{"compound": "In2GaAlN4", "space_group": "P3m1, no. 156", "system": "(11-20) slab, 5.1 Å thin film", "method": "GGA-PBE", "E_surf [J/m^2]": 1.38}
{"compound": "Ga2AlP3", "space_group": "P3m1, no. 156", "system": "neutral Cu_i, 24-atom supercell", "method": "GGA-PBE", "remark": "doubtful", "net spin magnetisation per cell [Bohr magnetons]": 0.001, "maximum site-projected spin moment [Bohr magnetons]": 0.000}
{"compound": "iron(II) oxide (FeO)", "space_group": "P42/mmc, no. 131", "system": "(101) slab, 9.7 Å thin film", "method": "GGA-PBEsol", "remark": "not the ground state", "total magnetic moment per atom [μ_B/atom]": 1.28}
{"compound": "MoN", "space_group": "P63/mmc", "system": "neutral H interstitial, 32-atom cell, Mo-rich", "method": "vdW-DF-cx", "remark": "doubtful: it includes the strain energy of another functional's geometry", "E_form [eV]": 1.60}
{"compound": "SnSi4C5", "space_group": "P3m1, no. 156", "system": "B_C (site 3 of 5), 1 out of 20", "method": "LDA", "energy of substitution [eV]": 1.71}
{"compound": "WMoS4", "space_group": "Cm", "system": "sheet, 2 layers", "method": "PET-OMat-S+D3(BJ) (machine-learned potential)", "cleavage energy E_cl [J/m^2]": 0.51}
{"compound": "NbMoSe2Te2", "space_group": "P-6m2, no. 187", "method": "r²SCAN+rVV10", "a-axis lattice constant [Å]": 3.511, "c lattice constant [Å]": 13.36}
{"compound": "Ni3Cu2Ag3Sn4", "space_group": "P2/m, no. 10", "method": "GGA-PBE", "average distance from Cu to its 12 nearest neighbors [Å]": 2.854}
{"compound": "tetragonal hafnium oxide", "system": "(101) slab, 11.7 Å thin film", "method": "HSE06@PBE", "computed direct band gap [eV]": 6.245, "experimental value": "bulk HfO2 (monoclinic, P21/c): smallest direct gap 5.61 eV (powder, 300 K, diffuse reflectance)"}
{"compound": "Li4Mg2SiGeO8", "space_group": "Pm, no. 6", "method": "LDA", "remark": "doubtful: it includes the strain energy of another functional's geometry", "ΔH_f [eV atom⁻¹]": -2.64}
{"compound": "FeNiSi2", "space_group": "P21, no. 4", "system": "(001) slab, 13.4 Å thin film", "method": "LDA", "remark": "doubtful", "work function [eV]": 4.80}
{"compound": "Ge3Si5", "space_group": "Cm, no. 8", "method": "GGA-PBE", "a-axis lattice constant [Å]": 13.07, "unit-cell parameter b [Å]": 3.950, "c lattice constant [Å]": 6.823, "β angle of the conventional unit cell [°]": 100.0}
{"compound": "rutile zinc fluoride", "system": "(110) slab, 10.2 Å thin film", "method": "r²SCAN", "E_surf [J/m^2]": 0.61}
{"compound": "TaWGe2Si2", "space_group": "C2/m", "system": "(100) surface, 4.1 Å film", "method": "GGA-PBE", "E_surf [J/m^2]": 1.57}
{"compound": "Cu2Sb-type manganese aluminum germanide", "method": "GGA-PBEsol", "electronic DOS in a window of about ±0.2 eV centered on the Fermi energy [states/eV per atom]": 0.607, "near-E_F spin polarization [%]": -38.18, "maximum site-projected spin moment [Bohr magnetons]": 1.808, "experimental value": "ordered moment 1.7 μB (Cu2Sb type, for Mn, M(I) site)"}
{"compound": "NiCu2", "space_group": "Fm-3m", "system": "(110) surface, 11.3 Å film", "method": "SevenNet-l3i5 (machine-learned potential)", "E_surf [J/m^2]": 1.22}